Task: estimate the r²SCAN result for Cr2Cu5Ga3 (P21/m).
Answer: maximum on-site magnetic moment 3.02 Bohr magnetons, saturation magnetic polarisation J_s 0.00 T and spin polarization ratio at the Fermi energy (absolute value) 0.00 %

Q: What does derived from the RPA on the spins' coupling (on r2SCAN+U's orbitals) give for Mn(N2H4)(SO4) (Pccn) (remark: too small to rank the orders)?
A: The RPA energy of the ferromagnetic state relative to the most stable antiparallel order is 3 meV per magnetic atom.

Task: estimate the HSE06 result for NiN2O2F4 (P21/c).
Answer: calculated band-gap energy 2.75 eV

Task: estimate the r²SCAN result for Mn3CuGa2 (P-3m1).
Answer: atomic volume 14.0 Å^3/atom

Q: What does r2SCAN+U give for RbFe2F6 (Pnma)?
A: The net magnetic moment μ is 0.00 μ_B/atom.

Q: What does r²SCAN give for Ho4Ga2AlSi2 (C2/m)?
A: The formation enthalpy is -0.77 eV atom⁻¹.

In the lab, FeSb2 (Pnnm) shows a volume of 20.32 Å³/atom (diffraction).
Task: estimate the r²SCAN result for FeSb2 (Pnnm).
Answer: atomic volume 21.1 Å^3/atom

Task: estimate the r2SCAN+DMFT at 400 K with a fixed double counting result for Fe2PdSb6 (P21) (double counting: fixed, bands: r2scan, kelvin: 400).
Answer: percentage of magnetic-ion-derived states at the poorer edge of the DMFT gap E_g, reported as 0 if E_g is zero or set by a wide band 0.00 %